Calculated properties

Crystal	Space group	Functional	Volume [Å³/atom]	experiment
TlSbTe2	R3m	r²SCAN+rVV10	34	TlSbTe2 (R-3m): volume = 32.93 Å³/atom (diffraction)